First-principles data

DFT (PBEsol) predicts that Hf1 Ni1 Si1 (space group #216) (remark: without LO-TO splitting) has a highest Γ-point phonon frequency of 311 cm-1. rVV10 gives hexagonal GeSb4Te7 (space group #164) (remark: without LO-TO splitting) a highest Γ-point phonon frequency of 159 cm-1. MACE-MPA-0 (machine-learned potential) gives MoTiV2O8 (space group Cm) (remark: without LO-TO splitting) a highest Γ-point phonon frequency of 813 cm-1. DFT (PBE) gives GeSiN2O (space group Cm) (-1% biaxial strain in the (001) plane) (remark: without LO-TO splitting) a highest Γ-point phonon frequency of 961 cm-1. When unstrained InP (zinc blende, F-43m) is measured, the highest zone-centre phonon is 305 cm⁻¹ (single crystal, 300 K, Raman scattering). GFN1-xTB (tight binding) gives cubic InP (space group #216) (applied [110]–[001] shear of +3.6%) (remark: without LO-TO splitting) a highest Γ-point phonon frequency of 336 cm-1. DFT (PBEsol) predicts that a sheet of ZrNCl (-1.5% uniaxial strain in its plane, at right angles to a shortest lattice vector) (remark: without LO-TO splitting) has a highest Γ-point phonon frequency of 651 cm-1. DFT (PBE) predicts that Ge1 Ru2 Si1 (space group #4) (remark: without LO-TO splitting) has a highest Γ-point phonon frequency of 413 cm-1. When InSb (F-43m) is measured, the highest zone-centre phonon is 179.6 cm⁻¹ (zincblende, 300 K, polarized micro-Raman). PET-OMat-S+D3(BJ) (machine-learned potential) gives zinc-blende InSb (remark: without LO-TO splitting) a highest Γ-point phonon frequency of 168 cm-1. PET-OMAD-S (machine-learned potential) predicts that Si2 Ti1 V1 (space group #65) (remark: without LO-TO splitting) has a highest Γ-point phonon frequency of 397 cm-1. In the lab, unstrained ZnS (F-43m) shows a highest zone-centre phonon of 277 cm⁻¹ (Raman scattering at room temperature). Stillinger-Weber (force field) gives zinc-blende ZnS (under biaxial strain of -1.5% in the (001) plane) (remark: without LO-TO splitting) a highest Γ-point phonon frequency of 478 cm-1. MACE-MPA-0+D3(BJ) (machine-learned potential) gives monoclinic NiP2 (space group #15) (under biaxial strain of +1.6% in the (100) plane) (remark: without LO-TO splitting) a highest Γ-point phonon frequency of 364 cm-1. PET-MAD-S 1.6 (machine-learned potential) gives In1 N4 Sc1 Y2 (space group #10) (remark: without LO-TO splitting) a highest Γ-point phonon frequency of 577 cm-1. PBE+D3 gives MgZnO2 (space group R-3m) (+2.4% biaxial strain in the (0001) plane, other dimensions held) (remark: doubtful; without LO-TO splitting) a highest Γ-point phonon frequency of 502 cm-1. PET-OMat-S (machine-learned potential) predicts that Mn1 O6 Pr2 Ti1 (space group #225) (remark: not the ground state; without LO-TO splitting) has a highest Γ-point phonon frequency of 801 cm-1. Measurements on LiCl (Fm-3m) find a highest zone-centre phonon of 201 cm⁻¹ (film, far-infrared transmission). DFT (r2SCAN) gives rock-salt LiCl (space group Fm-3m) (+1.5% biaxial strain in the (110) plane) (remark: without LO-TO splitting) a highest Γ-point phonon frequency of 187 cm-1. DFT (PBEsol) predicts that Al1 Cd1 In1 O4 (space group #160) ([0001] axis strained by -1.5%, remaining dimensions unchanged) (remark: without LO-TO splitting) has a highest Γ-point phonon frequency of 700 cm-1.